Simulation summary

Crystal; Symmetry; Theory; Computed minimum direct band gap [eV]; Mass per unit volume [g/cm^3]; Energy above the convex hull of competing phases [meV/atom]; experiment
Ba3O8V2; R-3m; r2SCANh; 5.31; 5.19; -143; band gap 3.8 eV (powder, diffuse reflectance), density 5.14 g/cm³